Simulation summary

GGA-PBEsol predicts that titanium vanadium oxide (TiVO4) [No. 119] (-1.2% equibiaxial strain in (110)) has a density of states within about 0.2 eV of the Fermi level of 0.504 states/eV per atom, a spin polarisation near the Fermi level of 87.49 %, a largest spin moment on one atom of 0.698 μB, an energy relative to the unstrained cell of 2.028 meV/atom and a mean in-plane stress, positive in tension of -2.525 GPa. GGA-PBE predicts that intermetallic AuIn [No. 8] has a density of states within about 0.2 eV of the Fermi level of 0.366 states/eV per atom. r²SCAN predicts that intermetallic HfRh3 [No. 221] (pressure: 8 GPa) has a density of states within about 0.2 eV of the Fermi level of 0.752 states/eV per atom, a mean Fermi velocity of 4.889 10⁵ m/s and a melting point of 2557 K. In the lab, HfRh3 (Pm-3m) at ambient pressure shows a melting point of 2278 K (quoted from Okamoto's review of the experimental Hf-Rh phase diagram). r²SCAN+D3(BJ) predicts that intermetallic CuMg [No. 221] (+2.25% [001]/[110] shear strain) has a density of states within about 0.2 eV of the Fermi level of 0.273 states/eV per atom, a mean Fermi velocity of 12.10 10⁵ m/s, an energy relative to the unstrained cell of 1.514 meV/atom and a shear stress of 1.508 GPa. GGA-PBEsol predicts that titanium tantalum germanide (TiTaGe2) [No. 25] (-2% equibiaxial strain in (100)) has a density of states within about 0.2 eV of the Fermi level of 0.490 states/eV per atom, a mean Fermi velocity of 5.305 10⁵ m/s and a mean in-plane stress, positive in tension of -3.242 GPa. GGA-PBE predicts that intermetallic Li2MgMnPd4 [No. 166] (-3.6% (0001) biaxial strain, out-of-plane dimension fixed) has a density of states within about 0.2 eV of the Fermi level of 0.233 states/eV per atom, a spin polarisation near the Fermi level of -3.40 % and a largest spin moment on one atom of 3.915 μB. GGA-PBE gives Al2ZnCGe [No. 156] a density of states within about 0.2 eV of the Fermi level of 0.410 states/eV per atom. AM05 gives hafnium zirconium nitride (Hf3ZrN2) [No. 38] (pressure: 15 GPa) a density of states within about 0.2 eV of the Fermi level of 0.426 states/eV per atom. GGA-PBEsol gives SrLi3AuSb2 [R3m] a density of states within about 0.2 eV of the Fermi level of 0.075 states/eV per atom. GGA-PBE gives lanthanum manganese silicide (LaMnSi2) [No. 63] a density of states within about 0.2 eV of the Fermi level of 0.415 states/eV per atom, a spin polarisation near the Fermi level of -18.42 % and a largest spin moment on one atom of 1.871 μB. Measurements on LaMnSi2 (Cmcm) find an ordered moment of 2.07 μB (TbFeSi2 type, for Mn, neutron diffraction). PW91 gives intermetallic ScTaPd6 [No. 123] (+3% axial strain in the [001] direction) (remark: doubtful) a density of states within about 0.2 eV of the Fermi level of 0.236 states/eV per atom. LDA predicts that body-centered cubic gold has a density of states within about 0.2 eV of the Fermi level of 0.279 states/eV per atom and a mean Fermi velocity of 14.11 10⁵ m/s.